Calculated properties

Within GGA-PBEsol, alpha-trisilicon tetranitride ((0001) biaxial strain, ε = -1.6%) is found to have a lattice strain perpendicular to the (0001) planes of 0.978 %.
Within GGA-PBEsol, Pd₂Ni₂GeSi (P6̄m2) is found to have a V/N of 12.8 A^3/atom.
Within DFT-LDA, Mg₂AsBr (P3m1) is found to have a V/N of 25.4 A^3/atom.
ordered Cd₀.₄Zn₀.₆S (R3m) (-3% (112̄0) biaxial strain, out-of-plane dimension fixed) was studied in WC, where its hole effective mass (harmonic mean over directions) equals 0.463 m0, its E(ε) − E(0) equals 21.79 meV per atom and its mean in-plane stress σ_∥ (positive = tensile) equals -5.831 GPa.
Ru₂Nb₃N₅ (R3̄m) (pressurized to 9 GPa) was studied in GGA-PBE, where its electronic DOS in a window of about ±0.2 eV centered on the Fermi energy equals 0.355 states/eV per atom.
MoSSe (P6̄m2) ((0001) biaxial strain, ε = +1%) was studied in PBE+D3(BJ), where its E(ε) − E(0) equals 2.627 meV per atom and its mean in-plane stress σ_∥ (positive = tensile) equals 2.424 GPa.
ZrVSi₄ (P2) was studied in MACE-MPA-0 (machine-learned potential) (remark: without LO-TO splitting), where its highest phonon wavenumber at q = 0 (without LO–TO splitting) equals 397 cm^-1.
ZrTiSe4 (Pmmn) was studied in GGA-PBE, where its enthalpy of formation equals -1.11 eV atom⁻¹.
Within GGA-PBE, TlHg₃O₂ (Pmma) is found to have an enthalpy of formation of -0.06 eV atom⁻¹.
Within GGA-PBE, Hf₂RuNi (P4/mmm) is found to have a V/N of 16.7 A^3/atom.
GdCo₃B₂ (P6/mmm) (uniaxial [0001] strain of -1.5%) was studied in SevenNet-l3i5 (machine-learned potential), where its E(ε) − E(0) equals 0.863 meV per atom and its σ_uniaxial (tensile > 0) equals -1.639 GPa.
Li₂BiNbO₆ (R3̄) was studied in PBE+U, where its electron band mass equals 0.68 m0.
MoVS₄ (P6̄m2) ((0001) biaxial strain, ε = +2%) was studied in rev-vdW-DF2, where its V/N equals 18.0 A^3/atom.
zinc-blende mercury monoxide was studied in SCAN, where its calculated VBM–CBM gap equals 0.00 eV. In experiments on HgO (Pnma), the band gap is 1.9 eV (powder).
Hf3VC2N2 (P3m1) was studied in GGA-PBE, where its electronic DOS in a window of about ±0.2 eV centered on the Fermi energy equals 0.719 states/eV per atom.
ordered Hf₀.₂₅Zr₀.₇₅O₂ (I4̄2m) was studied in GGA-PBE (remark: doubtful), where its hole effective mass (harmonic mean over directions) equals 1.631 m0.